1. Cd$_{4}$ZnS$_{4}$Se in Imm2, no. 44, Hg at the Cd position (Hg$_{\mathrm{Cd}}$) (site 4 of 4), 1 in every 12 substituted: r2SCAN lattice constant a 4.107 Å, lattice constant b 4.107 Å, lattice constant c 29.41 Å, mean distance from the doped site to its 4 nearest neighbours 2.564 Å, change in volume per atom 0.182 %
2. V$_{2}$SiO$_{5}$ in I4$_{1}$/amd, no. 141, Zr at the vanadium position (Zr$_{\mathrm{V}}$), 1 in every 8 substituted: r2SCAN lattice constant a 5.414 Å, lattice constant c 12.51 Å, mean distance from the doped site to its 6 nearest neighbours 2.093 Å, change in volume per atom 2.684 %
3. InAl$_{2}$As$_{3}$ in P1, no. 1: r2SCAN lattice constant a 4.113 Å, lattice constant b 7.127 Å, lattice constant c 10.88 Å
4. Pt2Si3 in P63/mmc: r2SCAN lattice constant a 3.909 Å, lattice constant c 12.02 Å; vs experiment: Pt2Si3 (P63/mmc): a = 3.841, c = 11.924 Å (film, X-ray diffraction)